cementite-type Co3C: calculated and measured properties

### Density
| source | value | notes |
|---|---|---|
| r2SCAN meta-GGA | 8.69 g/cm³ | calculated |
| DFT (PBEsol) | 8.958 g/cm³ | calculated |
| lab | 8.07 g/cm³ | X-ray density |
| lab | 8.4 g/cm³ | - |
| lab | 8.098 g/cm³ | X-ray |

### Bulk modulus
| source | value | notes |
|---|---|---|
| r2SCAN meta-GGA | 250 GPa | calculated |
| lab | 237 GPa | synchrotron XRD in a diamond anvil cell |

### Formation energy
| source | value | notes |
|---|---|---|
| r2SCAN meta-GGA | 0.234 eV/atom | calculated |
| DFT (PBEsol) | 0.043 eV/atom | calculated |
| PET-OMat-S (machine-learned potential) | 0.103 eV/atom | calculated |
| lab | 4 kcal/mol, or 0.0434 eV/atom | formation enthalpy, 298 K |
| lab | 16.511 kJ/mol, or 0.042781 eV/atom | formation enthalpy, 298 K |
| lab | 3.95 kcal/mol, or 0.0428 eV/atom | formation enthalpy, 298 K |